Calculated properties

Within PBEsol, MgIrPtSi₂ in P4/nmm is found to have a volume per atom of 16 Å³/atom.
Within PBE, RhBi₂ in Fm3̄m is found to have a volume per atom of 25 Å³/atom. When RhBi2 (P21/c) is measured, the volume is 24.14 Å³/atom (diffraction).